Computed values

## RbK2Cu3As2 (space group R-3m)
OFR2 results
harmonic mean of the directional hole effective masses: 0.750 m_0

## Co2FePb (space group Fm-3m)
v2-sregTM results
average DOS within approximately ±0.2 eV of the Fermi level: 0.606 states/eV per atom
average Fermi velocity: 3.246 10⁵ m/s
DOS spin polarization near EF: -46.08 %
highest spin magnetic moment among all atomic sites: 3.046 μ_B

## Co2ZrGe2 (space group I4/mmm), biaxially strained by -0.8% in the (110) plane
DFT-LDA results
volume: 13.6 Å³ per atom

## ordered In0.2Al0.8P0.8Sb0.2 (space group R3m), -1.5% [11-20] uniaxial strain
PET-OMat-S (machine-learned potential) results
remark: without LO-TO splitting
maximum zone-center phonon frequency (no LO-TO splitting): 441 cm⁻¹

## Ge3SSeTe (space group Cm)
GLLB-SC results
CBM effective mass: 0.19 m_0

## BaMgAsBr (space group P4/nmm)
r2SCAN meta-GGA results
lattice constant a: 4.769 angstrom
c: 10.38 angstrom
mass per unit volume: 4.452 g/cc
mean NN distance: 2.965 angstrom

## La3O4Cl (space group P4/mmm)
SG4 results
remark: doubtful
harmonic mean of the directional hole effective masses: 1.880 m_0

## Co5Ge (space group P2/m)
r2SCAN meta-GGA results
average DOS within approximately ±0.4 eV of the Fermi level: 0.714 states/eV per atom
DOS spin polarization near EF: -53.21 %
highest spin magnetic moment among all atomic sites: 1.795 μ_B

## BaCaMg6La4 (space group I4/mmm)
HSE06 hybrid DFT results
calculated energy gap: 0.00 eV

## YMoO4 (space group C2/c)
HSE06 hybrid DFT results
highest spin magnetic moment among all atomic sites: 0.554 μ_B

## VIr3 (space group Pm-3m), +3% [001] uniaxial strain
HSE06 hybrid DFT results
lowest Γ-point phonon frequency excluding acoustic modes (imaginary reported as negative): 75.42 cm⁻¹

## ordered Ge0.125Si0.875 (space group P3m1)
HSE06 hybrid DFT results
calculated energy gap: 0.98 eV

## NaAuBaSe2 (space group P2/c)
DFT (PBEsol) results
calculated lowest direct band-gap energy E_dir: 2.255 eV

## hexagonal GaP, biaxially strained by -0.75% in the (11-20) plane
r2SCAN meta-GGA results
lattice constant a: 3.822 angstrom
c: 6.288 angstrom
mass per unit volume: 4.179 g/cc
mean NN distance: 2.345 angstrom
distance from phosphorus to the closest atom in its first coordination shell: 2.345 angstrom
longest P–neighbour distance in the first coordination sphere: 2.355 angstrom
experiment: GaP (P63mc): a = 3.839, c = 6.34 Å (nanostructure, powder X-ray diffraction); unstrained GaP (cubic -43m, F-43m): density = 4130 kg/m³, or 4.13 g/cm³

## TiNbAl2 (space group Fm-3m), lattice parameters set to TiNbRu2 values
optB88-vdW results
remark: doubtful
average DOS within approximately ±0.2 eV of the Fermi level: 0.856 states/eV per atom

## ThSe2Cl2 (space group C2/m), biaxially strained by +1.5% in the (001) plane
rVV10 results
volume: 30.1 Å³ per atom

## LuCoIrGe2 (space group I-4m2), biaxially strained by +1.5% in the (001) plane
PET-OMat-S (machine-learned potential) results
lowest Γ-point phonon frequency excluding acoustic modes (imaginary reported as negative): 82.56 cm⁻¹

## ordered BeHgS0.5Te1.5 (space group Pmm2), biaxially strained by -1% in the (001) plane
r2SCAN meta-GGA results
strain-induced change in total energy: 1.166 meV per atom
mean biaxial stress (tension positive): -0.721 GPa

## RbKCd2As2 (space group P-3m1), on the lattice of RbKCd2P2
r2SCAN meta-GGA results
calculated energy gap: 0.41 eV

## Rb2GeF4Br2 (space group I4/mmm)
DFT (PBEsol) results
Debye temperature (elastic): 134.7 K

## CaCoSn (space group P4/nmm)
SevenNet-l3i5 (machine-learned potential) results
C44: 9.66 GPa
VRH Poisson's ratio: 0.351
polycrystalline longitudinal elastic wave velocity vl: 3.626 km s⁻¹
isotropic aggregate VS: 1.737 km s⁻¹
Debye temperature (elastic): 204.7 K

## HfCu4Zn (space group F-43m)
LAK results
average DOS within approximately ±0.4 eV of the Fermi level: 0.231 states/eV per atom

## Ge2SnS2Se4 (space group P3m1)
rVV10 results
E_form: -0.20 eV atom⁻¹

## MoPt8 (space group I4/mmm)
DFT (PBEsol) results
average DOS within approximately ±0.2 eV of the Fermi level: 0.988 states/eV per atom
Hill shear modulus: 97.42 GPa
polycrystalline Young's modulus (Hill): 262.9 GPa
C11: 417.0 GPa
C12: 207.7 GPa
C13: 243.9 GPa